Computed values

Q: What does PBEsol+SOC give for AlSnV6 (#200)?
A: The net spin moment is 0.15 μ_B/atom.

Task: estimate the TASK result for a freestanding sheet of CNiO5 (#1) (1-layer) (remark: doubtful: the run may have ended in a false, metastable or unconverged electronic or spin state).
Answer: net spin moment 0.29 μ_B/atom

Q: What does DFT-PBEsol give for SrAgCrTe3 (P21/m)?
A: The net spin moment is 0.50 μ_B/atom.

Q: What does DFT-r2SCAN give for NiFe (P2/m)?
A: The net spin moment is 1.78 μ_B/atom.
When Fe0.5Ni0.5 (alloy, Fm-3m) is measured, the saturation moment per atom is 1.65 μB (magnetisation).

Task: estimate the DFT-HSE06 result for the (100) surface of CaFeIrP2 (I-4m2) (3.9 Å film) (remark: doubtful: the cells may differ in a second way, such as a distortion that only some of them made, so their differences needn't come from the stated change).
Answer: net spin moment 0.60 μ_B/atom

Task: estimate the r2SCAN+rVV10 result for CoFe2 (#139).
Answer: net spin moment 2.48 μ_B/atom

Task: estimate the rVV10 result for VCl3 (C2/m).
Answer: net spin moment 0.50 μ_B/atom

Q: What does DFT-HSE06 give for the (110) surface of MnFe2F8 (I-42m) (10.0 Å film) (remark: not the ground state)?
A: The net spin moment is 1.36 μ_B/atom.

Task: estimate the DFT-PBEsol result for a (11-20) thin film of FeO2Pt (approximately 8 Å thick, indexed in the unit cell of the ordered structure).
Answer: net spin moment 0.44 μ_B/atom

Task: estimate the DFT-r2SCAN result for Co5Ge4Pt3 (#6).
Answer: net spin moment 0.55 μ_B/atom

Task: estimate the DFT-r2SCAN result for CoCu6Ni (#156).
Answer: net spin moment 0.27 μ_B/atom

Task: estimate the DFT-r2SCAN result for the Fe2Ge (110) surface (#139) (10.8 Å thick layer).
Answer: net spin moment 1.74 μ_B/atom

Task: estimate the DFT-PBEsol result for a (100) thin film of Ni5Pt4 (slab thickness ca. 8 Å, Miller indices {110} in the underlying cubic lattice, Cu substitution at the outermost Ni positions).
Answer: net spin moment 0.27 μ_B/atom

Task: estimate the DFT-r2SCAN result for the Co3Ni3Pt (0001) surface (#176) (6.1 Å thick layer).
Answer: net spin moment 1.22 μ_B/atom

Task: estimate the r2SCAN+rVV10 result for the Ni5Ru (010) surface (#59) (15.0 Å thick layer).
Answer: net spin moment 0.94 μ_B/atom

Q: What does DFT-PBEsol give for the Ag2CoF6Pd (110) surface (#2) (12.8 Å thick layer)?
A: The net spin moment is 0.30 μ_B/atom.

Task: estimate the HSE12 result for the FeSc5Zn4 (110) surface (#123) (9.1 Å thick layer).
Answer: net spin moment 0.01 μ_B/atom

Task: estimate the DFT-HSE06 result for the FeNi4Pt4 (110) surface (#139) (11.1 Å thick layer) (remark: doubtful: the cells may be in different spin or electronic states, so their differences needn't come from the stated change).
Answer: net spin moment 1.03 μ_B/atom

Q: What does DFT-HSE06 give for the triiron boride (010) surface (#62) (9.8 Å thick layer)?
A: The net spin moment is 2.03 μ_B/atom.

Task: estimate the DFT-r2SCAN result for a (100) thin film of Pt2RhZn (film thickness ca. 8 Å, Miller indices {110} referred to the underlying tetragonal lattice).
Answer: net spin moment 0.14 μ_B/atom

Task: estimate the DFT-PBEsol result for the AlFe2 (100) surface (#139) (7.2 Å thick layer).
Answer: net spin moment 1.49 μ_B/atom

Task: estimate the AM05 result for CaO12Pb4Ru2Sr (#2).
Answer: net spin moment 0.14 μ_B/atom

Q: What does BLYP give for a (10-10) thin film of MnNi5 (~7 Å slab cut parallel to {11-20} of the hexagonal parent structure, with Pt occupying the outermost Ni sites)?
A: The net spin moment is 0.89 μ_B/atom.

Q: What does DFT-PBEsol give for the elemental iron (111) surface (#225) (5.9 Å thick layer) (remark: doubtful)?
A: The net spin moment is 1.01 μ_B/atom.

Q: What does optB86b-vdW give for Cu3GaTi2 (#10)?
A: The net spin moment is 0.32 μ_B/atom.

Q: What does PBEsol+SOC give for Ir2Co (C2/m)?
A: The net spin moment is 0.58 μ_B/atom.

Q: What does DFT-PBEsol give for the Cu7Ni2 (10-10) surface (#162) (3.7 Å thick layer)?
A: The net spin moment is 0.11 μ_B/atom.

Q: What does DFT (LDA) give for MnSiSr (#129)?
A: The net spin moment is 0.62 μ_B/atom.

Task: estimate the DFT-r2SCAN result for the Co2CuNi3 (0001) surface (#164) (12.1 Å thick layer).
Answer: net spin moment 0.95 μ_B/atom

Task: estimate the vdW-DF-C09 result for AgMnO2 (#12) (remark: not the ground state).
Answer: net spin moment 0.99 μ_B/atom

Task: estimate the PBEsol+SOC result for the AlCoLa2O6 (11-20) surface (#148) (5.4 Å thick layer).
Answer: net spin moment 0.20 μ_B/atom

Q: What does DFT-r2SCAN give for a (001) thin film of CuNiTe (film thickness ~12 Å, plane indexed on the ordered lattice, Fe replacing the outermost Cu atoms)?
A: The net spin moment is 0.60 μ_B/atom.